{"formula": "CuAcF6", "sg": "R-3m", "xc": "HSE06 hybrid DFT", "maximum spin magnetic moment on a single atom [μ_B]": 1.223}
{"formula": "hexagonal SnMn3", "case": "Zn dopant on a Sn site, 1 out of 6", "xc": "HISS", "N(E) within ~0.4 eV of E_F [states/eV per atom]": 0.417, "near-E_F spin polarization [%]": -55.48, "total magnetization of the cell [μ_B]": 75.51, "maximum spin magnetic moment on a single atom [μ_B]": 4.307}
{"formula": "RuNb3", "sg": "Pm-3n", "case": "vanadium dopant on a Nb site, 1 out of 24", "xc": "r2SCAN+SOC", "N(E) within ~0.4 eV of E_F [states/eV per atom]": 0.710}
{"formula": "Rh4TiHf5", "sg": "P4/mmm", "case": "(110) face, 9.2 Å thick", "xc": "r2SCAN+SOC", "remark": "doubtful: it includes the strain energy of another functional's geometry", "specific surface energy [J/m²]": 1.7}
{"formula": "Cu2SiS3", "sg": "Cmc21", "xc": "GW (G0W0@r2SCAN)", "theoretical largest gap near E_F [eV]": 1.881, "theoretical E_gap (HOMO-LUMO) [eV]": 1.881, "lab value": "Cu2SiS3 (phase not stated): band gap = 2.56 eV"}
{"formula": "D4 AgSbTe2", "case": "(110) face, 15.0 Å thick", "xc": "DFT (PBEsol)", "specific surface energy [J/m²]": 0.3}
{"formula": "HoCuS2", "sg": "Pnma", "xc": "TASK", "remark": "not the ground state", "maximum spin magnetic moment on a single atom [μ_B]": 3.797}
{"formula": "SnInAu4Sb2", "sg": "I4/mmm", "case": "(100) face, 11.3 Å thick", "xc": "optB88-vdW", "vacuum work function [eV]": 4.8}
{"formula": "LiLaGe2", "sg": "Pnma", "xc": "r2SCAN meta-GGA", "volume [Å³/atom]": 22, "lab value": "volume = 21.35 Å³/atom (200 K, diffraction)"}
{"formula": "Ni2NpSi2", "sg": "I4/mmm", "case": "Al dopant on a Si site, 1 out of 16", "xc": "DFT-LDA", "N(E) within ~0.4 eV of E_F [states/eV per atom]": 1.770, "near-E_F spin polarization [%]": -0.16, "total magnetization of the cell [μ_B]": 0.544, "maximum spin magnetic moment on a single atom [μ_B]": 3.211}
{"formula": "Pt5Mg2Sb", "sg": "Pbam", "case": "neutral Mg-site vacancy, 32-atom simulation cell", "xc": "r2SCAN meta-GGA", "average outward displacement of the defect's nearest neighbors [Å]": -0.041, "largest displacement of a host atom [Å]": 0.124}
{"formula": "GaPtV", "sg": "Cmcm", "xc": "r2SCAN meta-GGA", "N(E) within ~0.4 eV of E_F [states/eV per atom]": 0.593, "maximum spin magnetic moment on a single atom [μ_B]": 1.958}